Compound; Method; Computed electronic band gap [eV]; experiment
ilmenite-type magnesium metagermanate; HSE06@PBE; 5.72; MgGeO3 (Pbca): optical gap = 5.68 eV (polycrystal, 295 K, diffuse reflectance)